DFT results

TASK run on tellurium dioxide (TeO2) [Fdd2], under biaxial strain of +2% in the (001) plane finished: theoretical bandgap energy = 4.03 eV; vs experimental value: unstrained TeO2 (α, P41212): optical gap = 3.75 eV
HSE06 run on palmierite-type barium orthovanadate finished: theoretical bandgap energy = 5.39 eV; vs experimental value: band gap = 3.8 eV (powder, diffuse reflectance)
HSE06 run on vanadium tungsten niobium carbide (VW2NbC4) [Cmmm] finished: theoretical bandgap energy = 0.00 eV
DSH run on ordered K1.25Li0.75O [P-43m] finished: theoretical bandgap energy = 5.04 eV